| Crystal | Space group | System | lab value | Method | Average volume per atom [Å³/atom] |
|---|---|---|---|---|---|
| MgSn7Nb8O28 | C2 | - | - | r²SCANh | 14.2 |
| MnP-type VAs | Pnma | no spin | - | r²SCAN+rVV10 | 15.0 |
| W2BaO6 | C2/m, no. 12 | - | - | HSEsol | 14.7 |
| 6H-perovskite Ru2CeBa3O9 | - | - | volume = 14.67 Å³/atom (diffraction) | DFT (r2SCAN) | 14.8 |
| calcium tungsten oxide (CaWO4) | P2/c, no. 13 | - | CaWO4 (I41/a): volume = 13.03 Å³/atom (diffraction) | DFT (r2SCAN) | 12.7 |
| HfEuN2 | R-3m, no. 166 | - | - | DFT (r2SCAN) | 13.6 |
| AgAsF7 | Pnma, no. 62 | - | volume = 14.52 Å³/atom (diffraction) | r²SCAN+rVV10 | 14.1 |
| Bi4AgTe7 | P-3m1, no. 164 | - | - | r²SCAN+rVV10 | 32.9 |
| W5Ta6Ti | Immm, no. 71 | - | - | DFT (r2SCAN) | 16.9 |
| InPt2Ca2 | C2/c, no. 15 | - | - | r²SCAN+rVV10 | 22.3 |
| AlNbTi2B8 | P6/mmm, no. 191 | - | - | DFT (r2SCAN) | 8.7 |
| Bi2Pb2Se5 | Pnma, no. 62 | - | - | r²SCAN+rVV10 | 29.5 |